DFT results

PBEsol0 predicts that orthorhombic AsCu<sub>3</sub>S<sub>4</sub> has a computed bandgap of 1.71 eV. In experiments on it, the band gap is 1.28 eV (powder, diffuse reflectance absorption edge).
DFT (PBEsol) gives Nb<sub>2</sub>O<sub>6</sub>PbSr [#123] (+2% uniaxial strain along [001], other dimensions held) a computed bandgap of 0.00 eV.
DFT (PBEsol) predicts that CGe<sub>2</sub>PbSi<sub>2</sub> [#156] (on the lattice of SnSi2CGe2) has a computed bandgap of 0.00 eV.
HSE06@PBE gives ordered MgS<sub>0.5</sub>Se<sub>0.5</sub> [#115] (+3.6% biaxial strain in the (001) plane) a computed bandgap of 3.55 eV.
DFT (PBE) predicts that La<sub>2</sub>Sc<sub>2</sub>SiSn [#107] (-0.5% biaxial strain in the (001) plane) has a computed bandgap of 0.00 eV.
hybrid DFT (HSE06) gives O<sub>6</sub>Pb<sub>2</sub>SnTi [#123] a computed bandgap of 3.05 eV.
DFT (PBEsol) predicts that ordered Cu<sub>2</sub>Sb<sub>0.5</sub>As<sub>0.5</sub> [#99] (+1% uniaxial strain along [100]) has a computed bandgap of 0.00 eV.
hybrid DFT (HSE06) gives BiO<sub>4</sub>V [#60] a computed bandgap of 3.80 eV.
DFT (PBE) predicts that Cu2Cd3P10 [R3m] has a computed bandgap of 0.89 eV.
HSE06@PBE gives 2H-S<sub>2</sub>Sn [#164] (-1.2% uniaxial strain along [1-100]) a computed bandgap of 2.02 eV. Experimentally, unstrained S2Sn (P-3m1) has a band gap of 2.2 eV (298 K, direct).
PBE0@PBE predicts that MgO<sub>4</sub>Sn<sub>2</sub>Zn [#99] has a computed bandgap of 2.61 eV.
DFT (PBEsol) predicts that Co<sub>2</sub>HfSi<sub>2</sub>Ti [#11] (on the lattice of TiVCo2Si2) has a computed bandgap of 0.00 eV.
GW (G0W0@PBEsol) predicts that cubic GaP has a computed bandgap of 2.07 eV. Experiment gives GaP (F-43m) a band gap of 2.35 eV (sphalerite, 298 K).
DFT (r2SCAN) gives Rb<sub>2</sub>Se<sub>5</sub> [#19] a computed bandgap of 1.27 eV.
DFT (LDA) predicts that Sc2InN3 [Immm] has a computed bandgap of 1.02 eV.
SCAN predicts that S<sub>4</sub>VW [#187] (-2% biaxial strain in the (0001) plane) has a computed bandgap of 0.00 eV.